First-principles data

According to DFT (PBEsol), CuZn [R-3m, #166] ((0001) in-plane biaxial strain of +0.75%) has an atomic volume of 12.5 Å3/atom. In the lab, unstrained CuZn (Pm-3m) shows a volume of 12.77 Å³/atom (diffraction).
According to DFT (PBEsol), CdZn3O4 [I-42m, #121] has a bulk modulus K of 134 GPa.
According to DFT (PBEsol), Au2CuSn3 [Cm] (-2% biaxial strain in the (010) plane) has an atomic volume of 20.8 Å3/atom.
At the WC level, LuInGa2O6 [Cm, #8] (remark: doubtful) shows a hole effective mass mh* harmonically averaged over directions of 1.334 m_e.
At the DFT (PBEsol) level, Sn9C [Cm, #8] shows a density of states within about 0.2 eV of the Fermi energy of 0.147 states/eV per atom.
According to DFT (PBE), Zn4S3Se [R-3m, #166] (at p = 1.5 GPa) has a density of states within about 0.2 eV of the Fermi energy of 0.149 states/eV per atom.
According to DFT (PBE), Mn2Fe2Ni [Fmm2, #42] has a lattice parameter a of 2.892 Å, a b of 3.951 Å, a lattice parameter c of 19.72 Å, a density of 8.262 g cm⁻³ and a mean distance to the closest neighbouring atom of 2.424 Å.
At the HSE06@PBE level, GeSi2N4 [Pm, #6] ((100) in-plane biaxial strain of -2.4%) shows a calculated smallest direct gap of 5.600 eV.
According to PET-MAD-S 1.6 (machine-learned potential), Ni3Al4 [R-3m, #166] (under +6.75% shear between [0001] and [1-100]) has an E(ε) − E(0) of 14.66 meV per atom and a τ_shear of 5.421 GPa.
At the PET-OMat-S (machine-learned potential) level, MgB2ZrO6 [R-3, #148] ((0001) in-plane biaxial strain of -2.25%) shows an E(ε) − E(0) of 10.72 meV per atom and an avg. in-plane stress (+ = tension) of -7.527 GPa.
At the WC level, Co6Pd [C2/m, #12] ((100)-plane biaxial strain: -3%, cell clamped out of plane) shows a calculated bandgap energy of 0.00 eV.
At the PET-OMat-S (machine-learned potential) level, TiTaCo2Al8 [Imm2, #44] ((001) in-plane biaxial strain of +2%) shows an atomic volume of 15.0 Å3/atom.
According to MACE-MPA-0 (machine-learned potential), CoPdMn [P-3m1, #164] (remark: not the ground state) has an atomic volume of 13.5 Å3/atom.
At the DFT (PBE) level, InTaO4 [P-4m2, #115] (remark: without LO-TO splitting) shows an ω_max(Γ) of 658 cm^-1. Measurements on InTaO4 (P2/c) find a highest zone-centre phonon of 829 cm⁻¹ (powder, Raman scattering).
According to DFT (PBE), cubic perovskite CsCaF3 [Pm-3m, #221] (under +2.25% shear between [110] and [001]) has an E(ε) − E(0) of 0.721 meV per atom and a τ_shear of 0.532 GPa.
At the DFT (PBE) level, MoP [P6_3/mmc, #194] shows a formation energy per atom of -0.63 eV atom⁻¹.
At the DFT (PBEsol) level, WMo [Amm2, #38] (-0.75% strain applied along the [010] axis) shows a density of states within about 0.2 eV of the Fermi energy of 0.546 states/eV per atom, an E(ε) − E(0) of 1.228 meV per atom and a uniaxial normal stress (compression negative) of -3.134 GPa.
According to DFT (PBE), KRuO4 [I4_1/a, #88] ((110) in-plane biaxial strain of +4.5%) has a largest atomic spin magnetic moment of 0.468 Bohr magnetons. Experiment gives KRuO4 (I41/a) an ordered moment of 0.57 μB (for Ru, estimated from a single weak magnetic reflection, at 3.5 K, by neutron diffraction, on a powder).
At the r2SCAN meta-GGA level, chalcopyrite MgSiN2 (at p = 2.5 GPa) shows a calculated smallest direct gap of 4.256 eV. Experiment gives MgSiN2 (Pna21) a smallest direct gap of 6.35 eV (film, optical transmittance).
According to SevenNet-l3i5 (machine-learned potential), BiGaO3 [P6_3/mmc, #194] (remark: without LO-TO splitting) has an ω_max(Γ) of 633 cm^-1.
According to SevenNet-0 (machine-learned potential), GaAlNP [Pmm2, #25] has a lowest Γ-point phonon frequency excluding acoustic modes (imaginary reported as negative) of 135.3 cm^-1.
At the PBE+D3(BJ) level, HfSeS [P-3m1, #164] ((0001) in-plane biaxial strain of -4.5%) (remark: doubtful) shows an E(ε) − E(0) of 44.86 meV per atom.
At the DFT (PBE) level, TlO4Cl [F-43m, #216] shows a lowest Γ-point phonon frequency excluding acoustic modes (imaginary reported as negative) of -64.74 cm^-1, a mean high-frequency relative permittivity of 2.513, an orientationally averaged refractive index in the long-wavelength limit of 1.585 and a Δn (ne − no) of 0.000. When TlO4Cl (orthorhombic, Pnma) is measured, the refractive index is 1.6446 (at 589 nm, middle principal value).
At the MACE-MPA-0 (machine-learned potential) level, Fe4Co3Mn [P4/mmm, #123] shows a VRH shear modulus G of 92.94 GPa, a VRH-averaged elastic modulus E of 236.3 GPa, a C11 of 242.6 GPa, a C12 of 137.9 GPa, a C13 of 138.2 GPa and a C33 of 235.3 GPa.
At the rigid-ion Morse (force field) level, rutile (TiO2) ((100) in-plane biaxial strain of +1.5%) (remark: without LO-TO splitting) shows an ω_max(Γ) of 864 cm^-1. As measured, unstrained TiO2 (rutile, P42/mnm) has a highest zone-centre phonon of 826 cm⁻¹ (Raman).
At the DFT-LDA level, SbB7N8 [Imm2, #44] shows a calculated bandgap energy of 0.00 eV.
At the DFT (PBEsol) level, HfWN [Cm] shows an atomic volume of 13.3 Å3/atom.
At the rev-vdW-DF2 level, W3MoS8 [Imm2] (-3% uniaxial strain along [100]) (remark: doubtful) shows an average electron effective mass of 0.49 m_e.
At the r2SCAN+rVV10 level, Bi2Sr2MgCu2O8 [I4/mmm, #139] (at p = 6 GPa) (remark: doubtful) shows a density of states within about 0.4 eV of the Fermi energy of 0.149 states/eV per atom.
At the PBE+D3(BJ) level, In4TeSe2S [P3m1, #156] shows a VRH shear modulus G of 14.58 GPa, a VRH-averaged elastic modulus E of 37.02 GPa, a C11 of 60.71 GPa, a C12 of 20.38 GPa and a C13 of 13.71 GPa.
According to GLLB-SC, HfGeTi2O8 [P2, #3] ((001) in-plane biaxial strain of +1.2%) has a calculated bandgap energy of 4.91 eV.
At the PBE+D3(BJ) level, TaReS3Se [P3m1, #156] shows a formation energy per atom of -0.73 eV atom⁻¹.